Simulation summary

GaAl3PAs3 (Amm2, No. 38) by r2SCAN -> volume 22.2 Å³ per atom
Ba2V3O9 (P21, No. 4), -0.5% biaxial strain in the (001) plane by HSE12 -> volume 14.9 Å³ per atom [lab value: unstrained Ba2V3O9 (P21): volume 14.70 Å³/atom (diffraction)]